DFT results

[optB88-vdW] B20 CrSi: total magnetic moment per atom = 0.14 μ_B/atom
[revPBE] cubic Laves phase Al2Y: incompressibility = 77 GPa; vs expt.: bulk modulus = 80 GPa
[r2SCAN meta-GGA] NaCl-type CsF: enthalpy of formation = -2.86 eV per atom; vs expt.: formation enthalpy = -553 kJ/mol (298 K)
[r²SCAN, Reuss's bound at 300 K] hcp Re (P63/mmc): incompressibility = 380 GPa; vs expt.: bulk modulus = 372 GPa (298 K, isothermal)
[rVV10] W: shear modulus of a randomly oriented polycrystal = 151 GPa, isotropic Young's modulus = 388 GPa, Poisson's ratio of a randomly oriented polycrystal = 0.284, C11 = 508 GPa, C12 = 196 GPa, C13 = 196 GPa; vs expt.: shear modulus = 150 GPa (approximate), Young's modulus = 415 GPa (bcc), Poisson's ratio = 0.28 (bcc), C11 = 523 GPa (bcc, single crystal, 298 K), C12 = 198 GPa (bcc)
[r²SCAN+rVV10] monoclinic EuPO4 (P2_1/c): a = 6.342 Å, lattice parameter b = 6.877 Å, c = 8.031 Å, β = 126.56 °; vs expt.: b = 6.862 Å (diffraction, on the paper's own axes)
[PBE0] baddeleyite (ZrO2): C33 = 286 GPa, C44 = 87.7 GPa, C66 = 130 GPa
[RPBE] orthorhombic GdSi (Pnma): cell volume per atom = 22.9 Å3/atom; vs expt.: volume = 22.12 Å³/atom (diffraction)
[r²SCAN+rVV10] orthorhombic HgCs2Cl4 (Pnma): cell volume per atom = 34.4 Å3/atom; vs expt.: volume = 35.76 Å³/atom (295 K, diffraction)
[revPBE] 9R-RuBaO3 (R-3m): cell volume per atom = 14.5 Å3/atom; vs expt.: volume = 13.78 Å³/atom (diffraction)
[vdW-DF3-opt2] monteponite (CdO) (remark: the same as its TO mode, since it is a metal in this method): Γ-point LO phonon wavenumber = 253 cm-1; vs expt.: zone-centre LO phonon = 527 cm⁻¹ (cubic)
[r²SCAN+D3] cerussite (PbCO3) (Pnma): cell volume per atom = 13.3 Å3/atom; vs expt.: volume = 13.50 Å³/atom (diffraction)
[optB88-vdW] alpha-Nb2C (Pnma): a = 10.982 Å, lattice parameter b = 3.101 Å, c = 4.980 Å
[vdW-DF-cx] zinc-blende InSb (F-43m): cell volume per atom = 34.9 Å3/atom; vs expt.: volume = 34.12 Å³/atom (diffraction)
[r2SCAN meta-GGA] kagome metal Bi5Ti3Cs: a = 5.801 Å, c = 9.755 Å
[BEEF-vdW] karrooite (Ti2MgO5): cell volume per atom = 11.8 Å3/atom; vs expt.: volume = 11.37 Å³/atom (diffraction)
[optB86b-vdW] thio-LISICON Li4GeS4: cell volume per atom = 18.5 Å3/atom; vs expt.: volume = 18.59 Å³/atom (diffraction)
[GGA-PBE] CdI2-type HfTe2: longitudinal wave velocity vl = 1.90 km s⁻¹, transverse sound speed cT = 1.20 km s⁻¹, Debye temperature TD = 98.8 K
[B3LYP] GaP (remark: without LO-TO splitting): maximum zone-center phonon frequency (no LO-TO splitting) = 349 cm-1; vs expt.: highest zone-centre phonon = 365 cm⁻¹ (zincblende, quoted experimental phonon frequency)
[optB86b-vdW] 1T-VSe2 (remark: the same as without the splitting, since it is a metal in optB86b-vdW): highest zone-centre mode frequency (LO/TO splitting included) = 338 cm-1
[GGA-PBEsol] scheelite-type WPbO4 (I4_1/a): incompressibility = 75 GPa; vs expt.: bulk modulus = 67 GPa
[HSE06 hybrid DFT] orthorhombic CuLa3O2S3 (Pnma), at the r²SCAN equilibrium geometry: theoretical VBM–CBM gap = 1.83 eV
[r²SCANh] orthorhombic perovskite PbSrO3: a = 5.978 Å, lattice parameter b = 8.319 Å, c = 5.853 Å; vs expt.: a = 5.955 Å (298 K, powder XRD, on the paper's own axes)
[RPBE] cotunnite-type CaH2 (Pnma): a = 5.997 Å, lattice parameter b = 3.626 Å, c = 6.855 Å; vs expt.: a = 5.995, b = 3.598, c = 6.806 Å (293 K, diffraction, on the paper's own axes)
[SCAN] hexagonal Ce2O3: m_spin(Ce) = 0.88 μB
[PBE+D3] zincospiroffite (Zn2Te3O8): theoretical direct band gap = 3.28 eV
[GGA-PBEsol] double perovskite NbInCa2O6: enthalpy of formation = -2.71 eV per atom
[r²SCAN0] monoclinic Cu4KAsS4 (P2_1): theoretical direct band gap = 3.33 eV
[DD-RSH-CAM] BeAl2O4 (Pnma), on the r2SCAN structure: theoretical VBM–CBM gap = 10.41 eV; vs expt.: band gap = 9.0 eV (approximate value)
[PBE+D3] Tm2S3 (Ia-3): cell volume per atom = 23.9 Å3/atom; vs expt.: volume = 24.35 Å³/atom (diffraction)
[HSE06 hybrid DFT] α-Ti (P63/mmc): shear modulus of a randomly oriented polycrystal = 73.3 GPa, isotropic Young's modulus = 185 GPa, Poisson's ratio of a randomly oriented polycrystal = 0.259, C11 = 225 GPa, C12 = 83.9 GPa, C13 = 75.1 GPa; vs expt.: shear modulus = 43.8 GPa (293 K), Young's modulus = 116 GPa (ultrasonic pulse-echo), Poisson's ratio = 0.33 (hcp), C11 = 160 GPa (experimental value quoted from Landolt-Börnstein), C12 = 90 GPa (α (hcp), single crystal, 298 K), C13 = 69 GPa (α, hexagonal close-packed, single crystal, 298 K, adiabatic)
[optB88-vdW] monoclinic Cu2GeS3: cell volume per atom = 18.9 Å3/atom